{"compound": "fluorite CaF2", "system": "-0.5% [111] uniaxial strain", "method": "PBEsol", "cell volume per atom [Å^3/atom]": 13.3, "observed": "unstrained CaF2 (Fm-3m): volume = 13.58 Å³/atom (diffraction)"}
{"compound": "ZrWCrC", "space_group": "P-6m2", "method": "WC", "mean density of states in a window of roughly ±0.2 eV centred on EF [states/eV per atom]": 1.023}
{"compound": "TiVO4", "space_group": "Pmc2_1", "method": "BLYP", "remark": "doubtful: it includes the strain energy of another functional's geometry", "formation enthalpy [eV/atom]": -3.03}
{"compound": "Al2GeSe", "space_group": "I-42d", "system": "pressure: 4 GPa", "method": "evGW0@PBEsol", "calculated smallest valence-to-conduction band gap at the same k-point [eV]": 1.902}
{"compound": "Ag2GaSbSe4", "space_group": "Cmme", "method": "PET-MAD-S 1.6 (machine-learned potential)", "cell volume per atom [Å^3/atom]": 22.3}
{"compound": "1T-SiTe2", "space_group": "P-3m1", "system": "+2.4% uniaxial strain along [1-100]", "method": "HSE06+D3(BJ)", "remark": "doubtful: the k-mesh, or the interpolation on it, may be too coarse", "mean density of states in a window of roughly ±0.2 eV centred on EF [states/eV per atom]": 0.309}
{"compound": "WCo2Ni", "space_group": "P4/mmm", "method": "BEEF-vdW", "average Fermi velocity [10⁵ m/s]": 2.239, "G_VRH [GPa]": 131.3, "polycrystalline Young's modulus (Hill) [GPa]": 336.6, "single-crystal elastic constant C11 [GPa]": 385.1, "single-crystal elastic constant C12 [GPa]": 179.7, "single-crystal elastic constant C13 [GPa]": 203.1}
{"compound": "Co3CuInSn", "space_group": "P3m1", "method": "SevenNet-l3i5 (machine-learned potential)", "formation enthalpy [eV/atom]": 0.10}
{"compound": "LaAsO4", "space_group": "I4_1/amd", "system": "biaxially strained by -2% in the (001) plane", "method": "MACE-MPA-0+D3(BJ) (machine-learned potential)", "cell volume per atom [Å^3/atom]": 14.7}
{"compound": "Pt6Se", "space_group": "R-3m", "method": "WC", "calculated band gap [eV]": 0.00}
{"compound": "InBiSe2", "space_group": "P4/mmm", "method": "LDA", "remark": "doubtful", "mean density of states in a window of roughly ±0.2 eV centred on EF [states/eV per atom]": 0.445, "average Fermi velocity [10⁵ m/s]": 4.823}
{"compound": "CaNiSi2", "space_group": "P6_3/mmc", "system": "+1% [0001] uniaxial strain", "method": "LDA", "mean density of states in a window of roughly ±0.2 eV centred on EF [states/eV per atom]": 0.315}
{"compound": "C6H11NO5", "space_group": "P1", "method": "HSE06+BSE", "binding energy Eb of the lowest-energy direct exciton [eV]": 3.183, "BSE refractive index at 589 nm": 1.658}
{"compound": "W2MoSe3STe2", "space_group": "P1", "system": "P1 site ordering, fraction of unlike pairs = 46%", "method": "PET-OMat-S+D3(BJ) (machine-learned potential)", "cell volume per atom [Å^3/atom]": 21.0}
{"compound": "MoReIrGe", "space_group": "F-43m", "method": "r²SCAN", "calculated band gap [eV]": 0.00}
{"compound": "TiRu5CoAl5", "space_group": "I-4m2", "method": "rev-vdW-DF2", "remark": "doubtful: it includes the strain energy of another functional's geometry", "formation enthalpy [eV/atom]": -0.67}
{"compound": "BaCd2P2", "space_group": "P-3m1", "method": "r²SCAN", "calculated band gap [eV]": 1.12, "observed": "band gap = 1.46 eV (powder, photoluminescence)"}
{"compound": "Pt4Co4Ge", "space_group": "I4/mmm", "method": "LDA", "remark": "without LO-TO splitting", "highest optical phonon frequency at Γ [1/cm]": 255}
{"compound": "Tl4MnSnF12", "space_group": "R-3m", "system": "pressure: 8 GPa", "method": "LDA", "total magnetic moment per atom [μB/atom]": 0.17}
{"compound": "SiO2", "space_group": "I41/amd", "system": "started as I41/amd", "method": "r²SCAN", "remark": "without LO-TO splitting", "highest optical phonon frequency at Γ [1/cm]": 1259, "observed": "SiO2 (P42/mnm): highest zone-centre phonon = 966.2 cm⁻¹ (Raman)"}
{"compound": "KScIn2Br6", "space_group": "R3", "system": "R3 site ordering, fraction of unlike pairs = 100%", "method": "DD-r²SCANH", "calculated band gap [eV]": 4.69}
{"compound": "VPt3", "space_group": "P6_3/mmc", "method": "MACE-MPA-0 (machine-learned potential)", "B0 [GPa]": 237}
{"compound": "Sn3SiC2", "space_group": "P1", "system": "pressure: 5 GPa", "method": "AM05", "mean density of states in a window of roughly ±0.2 eV centred on EF [states/eV per atom]": 0.146}
{"compound": "MgHg2Zn3Te6", "space_group": "Pmm2", "system": "pressure: 4 GPa", "method": "PBEsol+D3", "hole effective mass mh* harmonically averaged over directions [m₀]": 0.203}
{"compound": "Zr2RuGe2", "space_group": "P4/mbm", "method": "HSE12", "mean density of states in a window of roughly ±0.2 eV centred on EF [states/eV per atom]": 0.207}
{"compound": "LiRuO3", "space_group": "R-3m", "method": "PBEsol", "mean density of states in a window of roughly ±0.2 eV centred on EF [states/eV per atom]": 0.504}
{"compound": "VTi3S4Te4", "space_group": "P3m1", "method": "rMS-RPBEl", "mean density of states in a window of roughly ±0.4 eV centred on EF [states/eV per atom]": 0.508, "electron spin polarization in an energy window around EF [%]": 16.72, "maximum local spin moment [Bohr magnetons]": 1.352}
{"compound": "TlInB2O6", "space_group": "R-3", "system": "-3% biaxial strain in the (11-20) plane", "method": "HSE06@PBE", "calculated smallest valence-to-conduction band gap at the same k-point [eV]": 3.949}
{"compound": "YIrGe2", "space_group": "Cmcm", "method": "r²SCAN", "mean density of states in a window of roughly ±0.2 eV centred on EF [states/eV per atom]": 0.402}
{"compound": "Ca6Si2NF", "space_group": "Fm-3m", "method": "PBEsol", "aggregate compressional wave velocity VP [km s⁻¹]": 6.671, "transverse acoustic velocity vT in polycrystalline form [km s⁻¹]": 4.193, "Debye temperature from elastic constants [K]": 497.5}
{"compound": "Ba3SrMg4", "space_group": "P4/mmm", "method": "SevenNet-l3i5 (machine-learned potential)", "formation enthalpy [eV/atom]": -0.03}
{"compound": "V", "space_group": "Im-3m", "system": "-2% biaxial strain in the (111) plane", "method": "AM05", "cell volume per atom [Å^3/atom]": 12.8, "observed": "unstrained V (Im-3m): volume = 13.83 Å³/atom (298 K, diffraction)"}